First-principles data

Q: What does HSEsol give for CaBePH in P3m1?
A: The cell volume per atom is 13.2 A^3/atom.

Q: What does SevenNet-l3i5 (machine-learned potential) give for Li3Hg2In3Te8 in P-4?
A: The second-order elastic constant C44 is 15.35 GPa, the Voigt-Reuss-Hill Poisson ratio ν_VRH is 0.310, the isotropic aggregate V_P is 2.768 km s⁻¹, the isotropic aggregate V_S is 1.454 km s⁻¹ and the Debye temperature Θ_D from the average sound velocity is 148.3 K.

Task: estimate the AM05 result for YScIn2N4 in P4mm.
Answer: cell volume per atom 12.7 A^3/atom

Q: What does DFT (r2SCAN) give for ordered In0.75Ga0.25N in P-43m?
A: The G_VRH is 65.92 GPa, the aggregate Young's modulus Y (VRH) is 172.7 GPa, the maximum zone-centre phonon frequency ω_max of the modelled cell is 611.1 cm-1, the ΔE_mix vs. F-43m GaN and F-43m InN is 32.89 meV per atom, the Voigt-Reuss-Hill Poisson ratio ν_VRH is 0.310 and the Vickers hardness predicted by an empirical model is 9.953 GPa.

Task: estimate the DFT-PBEsol result for Sr3BaS4 in Cmmm (remark: doubtful).
Answer: average electron effective mass 0.40 m_e

Q: What does DFT (r2SCAN) give for brownmillerite Ba2In2O5 (under uniaxial strain of +2.4% in the [100] direction)?
A: The lowest ω_opt(Γ) (< 0 if imaginary) is 80.01 cm-1, the one-third of the trace of the high-frequency dielectric tensor is 4.174 and the n_avg (long-wavelength limit, mean over directions) is 2.043.

Q: What does r²SCAN-L give for HgSbP in Cm (-0.8% uniaxial strain along [010])?
A: The density of states within about 0.2 eV of the Fermi energy is 0.057 states/eV per atom.

Task: estimate the DFT (r2SCAN) result for Ba2ZnCu in P4/mmm.
Answer: crystallographic density D_x 5.199 g cm⁻³, average nearest-neighbor distance ⟨d_NN⟩ 3.458 Å, lattice parameter along the a axis 4.024 Å, unit-cell edge length c 7.962 Å and Zn-site bond length averaged over the 8 nearest neighbours 3.501 Å

Task: estimate the hybrid DFT (HSE06) result for CaCo3B in Pm-3m.
Answer: density of states within about 0.2 eV of the Fermi energy 0.291 states/eV per atom, DOS spin polarization near E_F -20.85 % and largest local magnetic moment (spin contribution) 2.163 Bohr magnetons

Task: estimate the HISS result for Sr2Zn2GeSn in P-6m2.
Answer: density of states within about 0.2 eV of the Fermi energy 0.161 states/eV per atom

Q: What does DFT (r2SCAN) give for BaPdGe3 in I4mm (under uniaxial strain of -2% in the [110] direction)?
A: The cell volume per atom is 21.6 A^3/atom.

Task: estimate the PET-MAD-S 1.6+D3(BJ) (machine-learned potential) result for zinc-blende HgS (+1% uniaxial deformation along [001], cell otherwise fixed) (remark: without LO-TO splitting).
Answer: top zone-centre optical mode 156 cm-1
Experiment gives HgS (F-43m) a highest zone-centre phonon of 177 cm⁻¹ (film, optical spectra).